Computed values

At the HSE06 level, Pd2Sc7Te2 in Imm2, #44 shows a calculated VBM–CBM gap of 0.00 eV.
According to r2SCAN, NbCs2Br4I2 in I4/mmm, #139 has a lattice parameter a of 7.945 angstrom, a c lattice constant of 11.04 angstrom, a density of 4.442 g/cm³ and a mean nearest-neighbour distance of 2.934 angstrom.
According to evGW@r2SCAN, trirutile-type TiLi2F6 has a calculated minimum direct band gap of 11.33 eV.
At the SevenNet-0 (machine-learned potential) level, Cu4Pt5Mo in P4/mmm, #123 (+2% biaxial strain in the (001) plane) shows an average volume per atom of 14.4 Å3/atom.
According to rev-vdW-DF2, WTaS4 in P-6m2, #187 has a formation energy per atom of -1.07 eV atom⁻¹.
According to r2SCAN, Ag3CuLaSi2 in Amm2, #38 (-1.5% biaxial strain in the (001) plane) has a DOS within ~0.2 eV of E_F of 0.316 states/eV per atom and an average in-plane stress (σ_xx + σ_yy)/2 (tensile > 0) of -1.923 GPa.
At the PBEsol+SOC level, Ga2CuFe in P4/mmm, #123 shows a DOS within ~0.2 eV of E_F of 0.547 states/eV per atom, a largest atomic spin magnetic moment of 1.458 μB and a maximum absolute m_orb over all atomic sites of 0.067 μB.
According to PBEsol, AlGaPt2Sr in I-4m2, #119 has a DOS within ~0.2 eV of E_F of 0.463 states/eV per atom, a polycrystalline shear modulus in the Voigt-Reuss-Hill approximation of 27.19 GPa, an aggregate Young's modulus Y (VRH) of 74.99 GPa, a single-crystal elastic constant C11 of 125.2 GPa, a single-crystal elastic constant C12 of 83.61 GPa and a single-crystal elastic constant C13 of 93.50 GPa.
According to AM05, AlPtLaGe in Cmcm, #63 (-1% uniaxial strain along [010]) has a DOS within ~0.2 eV of E_F of 0.620 states/eV per atom.
As measured, Ga2Y (P6/mmm) has a volume of 21.05 Å³/atom (diffraction). According to r2SCAN, Ga2Y in I41/amd, #141 has an average volume per atom of 20.9 Å3/atom.
According to rev-vdW-DF2, Mo3TiS2Se4Te2 in P3m1, #156 has a net magnetization of 0.03 Bohr magnetons per atom.
At the HSE06+D3 level, C4Cl6Ge2O4Ru in P21/c, #14 (at 3 GPa) shows a calculated VBM–CBM gap of 4.32 eV.
According to r2SCAN, RuSr3O6 in C2/m, #12 has an average volume per atom of 14.7 Å3/atom.
At the WC level, a two-dimensional (2D) nanosheet of WS2 (-0.5% biaxial strain in its plane) shows an ionization potential (IP) of 5.64 eV.
At the PBEsol+DMFT level, MnCaBaO4 in Fmm2, #42 shows a largest long-lived d-shell local moment in the paramagnetic state of 2.945 μB and a maximum instantaneous local moment of a d shell of 3.151 μB.
According to PBEsol, Pd5Ca in F-43m, #216 has a calculated VBM–CBM gap of 0.00 eV.
According to TPSS, Pb2SeS in P4/mmm (+1.5% biaxial strain in the (001) plane, other dimensions held) has an energy difference ΔE with respect to the unstrained lattice of 5.452 meV per atom and an average in-plane stress (σ_xx + σ_yy)/2 (tensile > 0) of 1.995 GPa.
According to rev-vdW-DF2, YAsS in Pnma, #62 has a formation energy per atom of -1.75 eV atom⁻¹.
According to MACE-MPA-0 (machine-learned potential), Pd2AuCuSn4 in P-31m has a K_0 of 81 GPa.
At the SevenNet-l3i5 (machine-learned potential) level, InCr6P in Pm-3, #200 (remark: without LO-TO splitting) shows a maximum zone-center phonon frequency (no LO-TO splitting) of 393 cm⁻¹.
According to HSE03, BePb3S4 in I-42m has a calculated VBM–CBM gap of 0.68 eV.
At the HSE06 level, Mn3Fe2Ni2 in Imm2 shows a net magnetization of 2.61 Bohr magnetons per atom.
According to HSEsol, TaSe5 in Cmcm, #63 (+1% biaxial strain in the (100) plane, other dimensions held) has a DOS within ~0.4 eV of E_F of 0.264 states/eV per atom.
According to HSE06, PbZrN2 in I-42d (on the lattice of BaZrN2) has a calculated minimum direct band gap of 1.503 eV.